Computed values

| Formula | Symmetry | Functional | Result | lab value |
|---|---|---|---|---|
| K₂Mg(CO₃)₂ (potassium magnesium carbonate) | R-3m, #166 | hybrid DFT (HSE06) | calculated lowest direct bandgap 6.24 eV; volumetric mass density 2.74 g/cm³; decomposition energy ΔE_d (compound minus competing phases) -5 meV/atom | density 2.671 g/cm³ (single crystal) |
| Ta₂O₅ (tantala) | I4₁/amd, #141 | hybrid DFT (HSE06) | calculated lowest direct bandgap 4.31 eV | Ta2O5 (Amm2): band gap 4.0 eV (powder, diffuse reflectance) |